Crystal, Symmetry, Functional, Remark, Theoretical bandgap [eV], experiment
Hg3ZnTe4, "I-42m, no. 121", HSE06, -, 0.47, -
Ga2Al4O9, "C2/m, no. 12", HSE06, -, 5.53, -
CaLaMgTaO6, "Pc, no. 7", HSE06, -, 5.88, -
Sc4SbS3, Cmmm, r²SCAN, -, 0.00, -
ZnInSbSe, R3m, HSE06, -, 0.20, -
BiSe2, "C2/m, no. 12", HSE06, -, 1.24, -
CsCl-type DyAl, -, r²SCAN, 4f levels left out, 0.00, -
Li3FeSi2O7, "P6_3, no. 173", HSE06, -, 4.09, -
HgBeSe2, "I-42d, no. 122", r²SCAN+rVV10, -, 1.38, -
hexagonal InGaO3, "P6_3/mmc, no. 194", HSE06, -, 3.31, "InGaO3 (β-Ga2O3 type, C2/m): band gap = 3.3 eV (approximate)"
CuGa3P2Se2, P-4m2, r²SCAN+rVV10, -, 0.89, -
Li4RuH5, I4/m, r²SCAN, -, 0.00, -
Pb2CdO2Cl2, "C2/m, no. 12", HSE06, -, 3.34, -
CaZn, Cmcm, r²SCAN, -, 0.00, -
ZrTi2C3, "P-3m1, no. 164", r²SCAN, -, 0.00, -
half-Heusler ScPtSb, -, HSE06, -, 0.96, -
Ba3Ti2O7, "I4/mmm, no. 139", HSE06, -, 3.39, -
Ba3(AsO4)2, "R-3m, no. 166", HSE06, -, 6.37, -
SrCd2As2, "P-3m1, no. 164", HSE06, -, 0.93, -
SiTeS, C2/m, r²SCAN, -, 1.59, -
B4 MgSe, -, HSE06, -, 3.63, "MgSe (zinc blende, F-43m): band gap = 4.05 eV (300 K)"
CuGe2As3, "Cc, no. 9", HSE06, -, 0.09, -
Bi2Po3, "R-3m, no. 166", HSE06, -, 0.00, -
BaAl2Te2Se2, Cccm, HSE06, -, 2.91, -
ScIrO4, "P2_1/c, no. 14", HSE06, -, 1.20, -
Ca4Mg3H14, "P-62m, no. 189", r²SCAN, -, 3.62, -
LaNiIO6, "P312, no. 149", r²SCAN, -, 2.38, -
Sr2Ga3, "Cmcm, no. 63", r²SCAN, -, 0.00, -
Mg2ZnAs2, "P3m1, no. 156", GW (G₀W₀@HSE06), -, 1.52, -
YCr2Si2C, "P4/mmm, no. 123", r²SCAN, -, 0.00, -
cation-ordered wurtzite Zn3WN4, -, r²SCANh, -, 3.75, "band gap = 4.0 eV (powder, diffuse reflectance)"
TlYS2, R-3m, HSE06, -, 2.06, -